Calculated properties

With r2SCAN meta-GGA, we obtain for Ba$_{3}$Sc$_{2}$Bi$_{4}$ (C2/m, #12) a smallest first-neighbour distance of scandium of 2.803 Å and a distance from Sc to its farthest first-shell neighbor of 3.013 Å.
With rVV10, we obtain for tetrafluorobenzene (C$_{6}$H$_{2}$F$_{4}$) (P2$_{1}$/c, #14) a volume per atom of 11 Å^3/atom. Experimentally, C6H2F4 (P21/c) has a volume of 11.81 Å³/atom (173 K, diffraction).
Calculations on BaNiGe$_{3}$ (I4mm, #107) (in the unit cell of BaPtGe$_{3}$) with r2SCAN meta-GGA yield a mean nearest-neighbour distance of 2.685 Å and an average nearest-neighbor distance at the 5-coordinate Ni site of 2.504 Å.
Calculations on YCoC (P4$_{2}$/mmc, #131) with HSE12s (remark: doubtful) yield a compression modulus of 123 GPa.
Calculations on germanium dibromide (GeBr$_{2}$) (P-3m1, #164) with DFT-LDA yield a compression modulus of 22 GPa.
Calculations on Ag$_{5}$GaAs (P4/mmm, #123) with OFR2 yield an optical reflectivity at a wavelength of 589 nm of 59.78 %, a refractive index at a wavelength of 589 nm of 1.711, an extinction coefficient k at 589 nm of 3.109, a refractive index at a wavelength of 193 nm of 1.077 and an extinction coefficient k at 193 nm of 1.599.
With PET-OMat-S (machine-learned potential), we obtain for Pt$_{6}$AgAu (P4/mmm, #123) (-3% biaxial strain parallel to (001)) a strain energy of 16.49 meV per atom and an average in-plane stress (tensile positive) of -6.228 GPa.
With DFT (PBEsol), we obtain for Mn$_{2}$Rh$_{3}$Sb (P-3m1, #164) (-1.5% biaxial strain parallel to (0001)) an average in-plane stress (tensile positive) of -5.533 GPa.
Calculations on Ag5Au2SnSb (Imm2) (on the lattice of In5Au2SnSb) with DFT (PBEsol) yield an electronic DOS in a window of about ±0.2 eV centered on the Fermi energy of 0.394 states/eV per atom.
With WC, we obtain for niobium monoselenide (NbSe) (P6$_{3}$/mmc, #194) an electronic DOS in a window of about ±0.2 eV centered on the Fermi energy of 0.774 states/eV per atom and a mean magnitude of the group velocity on the Fermi surface of 4.746 10⁵ m/s.
With DFT (PBEsol), we obtain for HfTi$_{2}$MoC$_{2}$N$_{2}$ (C2, #5) (ordered C2 structure) an enthalpy of formation of -1.1 eV per atom.
With r2SCAN meta-GGA, we obtain for AlIn$_{3}$S$_{4}$ (Cc, #9) (remark: doubtful: it includes the strain energy of another functional's geometry) a ΔE vs. Pm order of -8.664 meV per atom.